Calculated properties

Compound & Symmetry & Case & measured & Method & Result \\
\hline
CaV$_2$O$_6$ & C2/m & temperature: 300 & - & Boltzmann equation in PET-MAD, on a structure that the potential relaxed and DFT didn't & off-diagonal fraction κ$_{OD}$/κ$_L$ at 300 K (phonon Boltzmann transport, MLFF) 14.30 %; relative weight of the four-phonon channel in the scattering of phonons that carry heat, from MLIP-based Boltzmann transport at 300 K 22.5 %; phonon MFP at 50% of cumulative κ$_L$ at 300 K from the Boltzmann transport equation with an MLIP 3.0 nm; κ$_{ph}$(300 K) along a from Boltzmann transport with a machine-learned force field 1.63 W/(m K); lattice thermal conductivity along the b axis at 300 K from the Boltzmann transport equation with a machine-learning potential 5.13 W/(m K); lattice contribution to the c-axis thermal conductivity at 300 K from Boltzmann transport theory with a machine learning potential (MLP) 2.55 W/(m K) \\
V$_2$WO$_6$ & P4$_2$/mnm & - & volume = 10.55 Å³/atom (diffraction) & r²SCAN+U & cell volume per atom 11 Å³ per atom \\
Ti2W3Re2Os & R-3m & (02-21) surface & - & r²SCAN & surface energy σ 3.6 J/m² \\
Be$_2$GeS$_4$ & P$\bar{4}$2m & - & - & DD-r²SCANH with spin-orbit coupling & computed bandgap energy 2.6 eV \\
TaW$_2$Si$_6$ & I4/mmm & - & - & Meep, on r²SCAN & extinction ratio of the wire-grid polariser at a wavelength of 365 nm 59.9 dB; TM transmittance of the wire-grid polarizer at 365 nm 57 % \\
GaP & Cm & - & - & r²SCAN & magnetization M 0.0 μ_B/atom \\
BaPdP2O7 & Pnma & - & - & r²SCAN+rVV10 & crystal density 4.49 g/cm^3; formation energy with respect to competing phases -15 meV atom⁻¹; E$_{coh}$ 5.47 eV/atom \\
Mo$_2$SiSe$_2$S$_4$ & P2$_1$/m & - & - & r²SCAN+rVV10 & phononic thermal conductivity κ$_{ph}$ parallel to the crystallographic a axis at 300 K from the BTE at the r2SCAN level 1.35 W/(m K); b-axis κ$_l$ at T = 300 K obtained by solving the BTE with the r²SCAN functional 52.27 W/(m K); lattice contribution to the c-axis thermal conductivity at 300 K from Boltzmann transport theory at the r2SCAN level 41.86 W/(m K); phonon mean free path at which the normalized cumulative κ$_L$ reaches 0.5 (BTE with r2SCAN, T = 300 K) 100.3 nm; isotopically pure average lattice thermal conductivity at 300 K (r2SCAN, BTE) 34.60 W/(m K); Γ$_{4ph}$/Γ$_{total}$ of heat-carrying phonons at 300 K (r2SCAN, BTE) 2.2 % \\
AgMg$_2$InS$_4$ & Cm & - & - & r²SCAN & K$_0$ 55 GPa \\
Na$_4$SrBi$_2$ & Fd$\bar{3}$m & - & - & G0W0 with spin-orbit coupling & computed bandgap energy 0.8 eV \\
K$_2$SnCl$_2$F$_2$ & Pnma & - & - & r²SCAN & electronic dielectric permittivity ε$_{el}$ (r2SCAN meta-GGA) 2.68 \\
MoAlGe2 & P42/mnm & - & - & r²SCAN & K$_0$ 117 GPa \\
Fe$_2$GeO$_5$ & Imm2 & temperature: 300 & - & Boltzmann equation in r²SCAN+U & mean fractional phonon linewidth ⟨Γ/ω⟩ at T = 300 K from r²SCAN+U 1.4 %; κ$_C$/(κ$_P$ + κ$_C$) at T = 300 K (r2SCAN+U phonon BTE) 1.62 % \\
CaGeO$_3$ garnet & - & - & CaGeO3 (triclinic, P-1): formation enthalpy = -1285.3 kJ/mol (298 K) & HSE & ΔH$_f$ -2.4 eV/atom \\
Ga$_4$SnSb$_2$Se & I$\bar{4}$2m & - & - & phonons at Γ and the response to a field (r²SCAN+rVV10) & DC dielectric constant specified in the AMSET settings 18.1; effective polar optical phonon energy ħω_po 24 meV \\
TeO$_2$ & P$\bar{3}$m1 & - & TeO2 (P41212): cohesive energy = 241.8 kcal/mol; TeO2 (tetragonal 422, P41212): density = 5990 kg/m³, or 5.99 g/cm³ & r²SCAN & crystal density 5.65 g/cm^3; formation energy with respect to competing phases 604 meV atom⁻¹; E$_{coh}$ 3.10 eV/atom \\